Computed values

## CoS in P4/nmm
r²SCAN+rVV10 results
remark: the magnetic order is undecided
largest atomic moment: 0.54 μB
magnetisation: 0.20 T
size of the spin polarisation at Fermi level: 40 %
lead of parallel spins over the best other order: 0.0 meV per magnetic atom

## TlCu3Ti2Se5 in Cmcm
r2SCAN results
largest atomic moment: 0.84 μB
magnetisation: 0.00 T
lead of parallel spins over the best other order: -3 meV per magnetic atom

## Cr<sub>7</sub>PdGa<sub>4</sub> in P4/mmm, #123
r2SCAN results
largest atomic moment: 2.79 μB
magnetisation: 0.00 T
size of the spin polarisation at Fermi level: 0.00 %

## AuCrO<sub>2</sub> in R-3m, #166
r²SCAN+U+rVV10 results
largest atomic moment: 2.46 μB
magnetisation: 0.00 T
lead of parallel spins over the best other order: -4.6 meV per magnetic atom

## Ni3PdPt2 in P4/mmm
r2SCAN results
largest atomic moment: 0.95 μB
magnetisation: 0.56 T
size of the spin polarisation at Fermi level: 69 %
lead of parallel spins over the best other order: 45 meV per magnetic atom

## Fe3TaSe5 in C2
r²SCAN+rVV10 results
remark: the magnetic order is undecided
largest atomic moment: 3.25 μB
magnetisation: 0.22 T
size of the spin polarisation at Fermi level: 55 %
lead of parallel spins over the best other order: -125 meV per magnetic atom

## MnInO(AsO<sub>4</sub>) in Pnma, #62
r²SCAN+U+rVV10 results
largest atomic moment: 4.24 μB
magnetisation: 0.00 T
lead of parallel spins over the best other order: -9 meV per magnetic atom

## ZnCo<sub>3</sub>Fe<sub>7</sub>GeO<sub>16</sub> in Cm, #8
r²SCAN+U results
largest atomic moment: 3.98 μB
magnetisation: 1.20 T
lead of parallel spins over the best other order: -60 meV per magnetic atom

## CuPt<sub>2</sub>ScO<sub>6</sub> in P-1, #2
r2SCAN results
remark: the magnetic order is undecided
largest atomic moment: 0.65 μB
magnetisation: 0.00 T

## ordered Ba<sub>1.5</sub>Sr<sub>0.5</sub>TiTcO<sub>6</sub> in Pn-3m, #224
r2SCAN results
largest atomic moment: 1.56 μB
magnetisation: 0.00 T
lead of parallel spins over the best other order: -110 meV per magnetic atom

## GeMo<sub>2</sub>O<sub>7</sub> in P2<sub>1</sub>, #4
r²SCAN+rVV10 results
remark: the magnetic order is undecided
largest atomic moment: 0.15 μB
magnetisation: 0.01 T
size of the spin polarisation at Fermi level: 11 %
lead of parallel spins over the best other order: 1 meV per magnetic atom

## ZnMo<sub>2</sub>O<sub>4</sub> in Fd-3m, #227
r²SCAN+U results
largest atomic moment: 1.74 μB
magnetisation: 0.00 T
lead of parallel spins over the best other order: -226 meV per magnetic atom

## SnVF<sub>4</sub> in P2<sub>1</sub>/c, #14
r²SCAN+U+rVV10 results
largest atomic moment: 2.26 μB
magnetisation: 0.00 T
lead of parallel spins over the best other order: -7 meV per magnetic atom

## FePt<sub>3</sub> in I4/mmm, #139
r2SCAN results
largest atomic moment: 3.48 μB
magnetisation: 0.85 T
size of the spin polarisation at Fermi level: 25 %
lead of parallel spins over the best other order: 91 meV per magnetic atom
experiment: Fe0.25Pt0.75 (alloy, Fm-3m): saturation moment per atom 0.94 μB (4.2 K, magnetization); FePt3 (phase not stated): ordered moment 3.3 μB (for Fe)

## γ-iron disilicide
r2SCAN results
largest atomic moment: 0.93 μB
magnetisation: 0.00 T
size of the spin polarisation at Fermi level: 0.00 %
lead of parallel spins over the best other order: -14 meV per magnetic atom

## Cs2NiFeO4 in P-1
HSE06 results
largest atomic moment: 3.67 μB
magnetisation: 0.00 T
lead of parallel spins over the best other order: -465 meV per magnetic atom

## CrPt<sub>3</sub>Si<sub>2</sub> in P-62m, #189
r2SCAN results
largest atomic moment: 3.35 μB
magnetisation: 0.00 T
size of the spin polarisation at Fermi level: 0.00 %
lead of parallel spins over the best other order: -164 meV per magnetic atom

## Cu<sub>3</sub>VO<sub>6</sub> in P-1, #2
r2SCAN results
largest atomic moment: 0.63 μB
magnetisation: 0.00 T
lead of parallel spins over the best other order: -4 meV per magnetic atom

## LiFe2SbO6 in Cmc21
r²SCAN+U results
largest atomic moment: 3.94 μB
magnetisation: 0.00 T
lead of parallel spins over the best other order: -20 meV per magnetic atom

## ZnNiSb<sub>2</sub>O<sub>5</sub> in P-1, #2
r²SCAN+U+rVV10 results
largest atomic moment: 1.70 μB
magnetisation: 0.00 T
lead of parallel spins over the best other order: -5 meV per magnetic atom

## Sc<sub>5</sub>MgSi in Pbcm, #57
r2SCAN results
remark: the magnetic order is undecided
largest atomic moment: 0.08 μB
magnetisation: 0.05 T
size of the spin polarisation at Fermi level: 35 %
lead of parallel spins over the best other order: 1 meV per magnetic atom

## SrInRuO<sub>5</sub> in C2/m, #12
r2SCAN results
largest atomic moment: 1.59 μB
magnetisation: 0.00 T
lead of parallel spins over the best other order: -15 meV per magnetic atom

## RuCrO5 in Immm, #71
r²SCAN+rVV10 results
largest atomic moment: 1.19 μB
magnetisation: 0.00 T
size of the spin polarisation at Fermi level: 0.00 %
lead of parallel spins over the best other order: -38 meV per magnetic atom

## Ba<sub>3</sub>FeTiN<sub>4</sub> in C2/c, #15
r2SCAN results
largest atomic moment: 2.48 μB
magnetisation: 0.00 T
lead of parallel spins over the best other order: -416 meV per magnetic atom